DFT results

Within r2SCAN, MgSiO3 (Pnma) is found to have an optical dielectric constant calculated with r2SCAN of 3.10. In experiments on MgSiO3 (Pbca), the electronic permittivity is 2.69 (along b, 60 K, polarised infrared reflectance). Within r2SCAN, KTlBr4 (P212121) is found to have an optical dielectric constant calculated with r2SCAN of 3.92. LuAlO2F2 (C2/c) was studied in r2SCAN, where its optical dielectric constant calculated with r2SCAN equals 2.95. Within r2SCAN, phosphorus oxynitride (PON) (C2) is found to have an optical dielectric constant calculated with r2SCAN of 2.72. monoclinic indium vanadate (C2/m) was studied in r2SCAN, where its optical dielectric constant calculated with r2SCAN equals 3.85. Within r2SCAN, cubic Y2O3 (Ia-3) is found to have an optical dielectric constant calculated with r2SCAN of 3.75. Experiment gives Y2O3 (Ia-3) an electronic permittivity of 3.64. Within r2SCAN, potassium cyanide (KCN) (P4mm) is found to have an optical dielectric constant calculated with r2SCAN of 2.18. Within r2SCAN, Tl4Ag2Hg5Te8 (thallium silver mercury telluride) (P-1) is found to have an optical dielectric constant calculated with r2SCAN of 14.37. Within r2SCAN, scandium arsenate (ScAsO4) (I41md) is found to have an optical dielectric constant calculated with r2SCAN of 4.68. potassium chlorate (KClO3) (P-4m2) was studied in r2SCAN, where its optical dielectric constant calculated with r2SCAN equals 2.13. Within r2SCAN, magnesium sulfide (MgS) (P-43m) is found to have an optical dielectric constant calculated with r2SCAN of 3.31. In the lab, MgS (rock-salt, Fm-3m) shows an electronic permittivity of 5.11. sodium niobate (NaNbO3) (Pna21) was studied in r2SCAN, where its optical dielectric constant calculated with r2SCAN equals 5.01. SrScAlTiO6 (P21) was studied in r2SCAN, where its optical dielectric constant calculated with r2SCAN equals 4.67. rhombohedral antimony selenide (R-3m) was studied in r2SCAN, where its optical dielectric constant calculated with r2SCAN equals 22.94. Measurements on Sb2Se3 (Pnma) find an electronic permittivity of 13.7 (in the basal plane). Within r2SCAN, Bi2O3 (P3) is found to have an optical dielectric constant calculated with r2SCAN of 4.59. low-cristobalite AlPO4 (C2221) was studied in r2SCAN, where its optical dielectric constant calculated with r2SCAN equals 2.15. Experiment gives AlPO4 (P3221) an electronic permittivity of 2.32 (in the basal plane, optical value quoted from Weber's handbook).